Simulation summary

| Compound | Symmetry | System | observed | Theory | Remark | Result |
|---|---|---|---|---|---|---|
| monoclinic Bi1 F8 Hg1 Sb1 | No. 8 | - | - | r2SCAN meta-GGA | - | conduction-band effective mass 1.48 m_e |
| orthorhombic Ga1 Se2 Y3 | No. 71 | (001) biaxial strain, ε = -2% | - | r2SCAN meta-GGA | - | volume per atom 24.0 A^3/atom |
| B8 BaO | - | - | BaO (Fm-3m): static permittivity = 34 (dielectric measurement up to radio frequencies) | r2SCAN+D3(BJ) | - | static ε<sub>r</sub> 22.0 |
| monoclinic Ga5 In1 Se3 Te3 | No. 8 | [010] axis strained uniaxially by +2% | - | PET-OMAD-S+D3(BJ) (machine-learned potential) | without LO-TO splitting | ω<sub>max</sub>(Γ) 287 cm^-1 |